First-principles data

Within HSE06@PBE, the potassium zinc arsenide K4ZnAs2 [R-3m, no. 166] (pressurized to 1 GPa) is found to have a computed smallest direct gap of 1.541 eV. Within HSE06@PBE, rock-salt MgS [Fm-3m, no. 225] ([110]–[001] shear strain: +3%) is found to have a computed smallest direct gap of 4.796 eV. zinc-blende ZnSe [F-43m, no. 216] (ε_[001] = -2.4%, uniaxial) was studied in HSE06@PBE, where its computed smallest direct gap equals 2.334 eV. In the lab, unstrained ZnSe (F-43m) shows a band gap of 2.67 eV (300 K, direct). Within DFT (LDA), B1 LiF is found to have a computed smallest direct gap of 8.980 eV. As measured, it has a band gap of 14.0 eV. ordered Sc0.5Al0.5N [P-4m2, no. 115] (+0.75% isotropic strain within the (100) plane) was studied in HSEsol, where its computed smallest direct gap equals 4.173 eV. Within HSE06@PBE, HfSiC2 [P3m1, no. 156] (+0.8% isotropic strain within the (0001) plane) is found to have a computed smallest direct gap of 2.293 eV. Within DFT-HSE06, the barium chloride BaCl2 [Fm-3m, no. 225] (in the SrCl2 lattice) is found to have a computed smallest direct gap of 7.380 eV. Within PBE0@PBE, B2AsSb [R3m, no. 160] (ε_[0001] = -1.5%, uniaxial) is found to have a computed smallest direct gap of 2.721 eV. FeSi-type OsSi [P213] was studied in DFT-PBE, where its computed smallest direct gap equals 0.565 eV. When it is measured, the band gap is 0.34 eV (direct). Within GW (G0W0@LDA), antifluorite K2S (uniaxial ε_[111] = +3%, ε_⊥ = 0) is found to have a computed smallest direct gap of 4.184 eV. Within GW (G0W0@LDA), cubic AlP is found to have a computed smallest direct gap of 4.010 eV. Experimentally, AlP (F-43m) has a smallest direct gap of 3.6 eV (298 K, at zone centre). Within LDA (VWN), wurtzite InN [P63mc] (at 20 GPa) (remark: doubtful: the gap is so narrow that the bands may be crossed or inverted) is found to have a computed smallest direct gap of 0.140 eV. Experimentally, InN (P63mc) at ambient pressure has a band gap of 0.7 eV (approximate). Within PBE0, rock-salt BaS (pressurized to 2 GPa) is found to have a computed smallest direct gap of 3.944 eV. Experimentally, BaS (NaCl structure, Fm-3m) at ambient pressure has a smallest direct gap of 3.94 eV (2 K, at X). Within RPBE, cubic antiperovskite Ca3NSb (ε_[001] = -0.8%, uniaxial) is found to have a computed smallest direct gap of 0.470 eV. Within GLLB-SC, B1 SrTe (ε_[001] = -1%, uniaxial) is found to have a computed smallest direct gap of 3.988 eV. Experimentally, unstrained SrTe (Fm-3m) has a smallest direct gap of 3.6 eV (optical spectroscopy). Within GW (G0W0@PBE), zinc-blende BP (pressurized to 20 GPa) is found to have a computed smallest direct gap of 4.497 eV. Measurements on BP (F-43m) find a smallest direct gap of 4.25 eV (film, photo- and electroreflectance). Within DFT-r2SCAN, the sodium arsenide NaAs3 [R-3m, no. 166] is found to have a computed smallest direct gap of 0.440 eV. Within HSE06@PBE, the silver chloride AgCl [P63mc, no. 186] is found to have a computed smallest direct gap of 2.612 eV. When AgCl (Fm-3m) is measured, the smallest direct gap is 5.15 eV (single crystal, direct transition at zone centre). the potassium yttrium selenide KYSe2 [R-3m, no. 166] was studied in HSE06@PBE, where its computed smallest direct gap equals 3.729 eV. the gallium aluminum arsenide GaAl2As3 [I-4m2, no. 119] (in the GaAl2P3 lattice) was studied in HSE06@PBE, where its computed smallest direct gap equals 2.226 eV. Within GW (G0W0@PBEsol), the scandium indium aluminum nitride ScInAlN3 [P3m1, no. 156] (ε_[0001] = +3%, uniaxial) is found to have a computed smallest direct gap of 3.262 eV. Within GW (G0W0@PBE), wurtzite AlN (+1% isotropic strain within the (0001) plane) is found to have a computed smallest direct gap of 5.663 eV. Measurements on unstrained AlN (hexagonal, P63mc) find a band gap of 6.28 eV (0 K). Within GW (G0W0@PBE), cubic BaF2 [Fm-3m, no. 225] is found to have a computed smallest direct gap of 9.765 eV. Experimentally, BaF2 (Fm-3m) has a smallest direct gap of 11.0 eV (fluorite, single crystal, Γ15-Γ1 interband transition, above exciton peak, reflection spectra). Within PBE0, the copper oxide Cu2O [Pn-3m, no. 224] (-1.5% isotropic strain within the (001) plane) is found to have a computed smallest direct gap of 2.689 eV. Measurements on unstrained Cu2O (Pn-3m) find a band gap of 2.1 eV (298 K). zinc-blende BeS (pressurized to 3 GPa) was studied in GW (G0W0@PBE), where its computed smallest direct gap equals 7.264 eV. Within GW (G0W0@PBE), ZnO [F-43m] (+2% biaxial strain in the (001) plane) is found to have a computed smallest direct gap of 1.697 eV. Experiment gives unstrained ZnO (zinc blende, F-43m) a band gap of 3.27 eV. rutile SnO2 [P42/mnm] (-3% biaxial strain in the (001) plane, other dimensions held) was studied in GW (G0W0@PBE), where its computed smallest direct gap equals 3.179 eV. Experimentally, SnO2 (P42/mnm) has a band gap of 3.7 eV (n-type). the potassium tin phosphide KSnP [P63mc, no. 186] was studied in PBEsol+SOC, where its computed smallest direct gap equals 0.913 eV. Within GLLB-SC, the beryllium zinc sulfide BeZnS2 [P3m1, no. 156] is found to have a computed smallest direct gap of 5.098 eV. Within PBE+D3(BJ), InAl3Sb2As2 [P-4m2] is found to have a computed smallest direct gap of 0.926 eV. the rubidium platinum carbide Rb2PtC2 [P-3m1, no. 164] was studied in GW (G0W0@PBE), where its computed smallest direct gap equals 1.504 eV. BN [F-43m, no. 216] (ε_[110] = -1.5%, uniaxial) was studied in DFT-PBE, where its computed smallest direct gap equals 8.539 eV. In experiments on BN (hexagonal layered, P63/mmc), the smallest direct gap is 6.36 eV (film, 300 K, photocurrent excitation spectroscopy).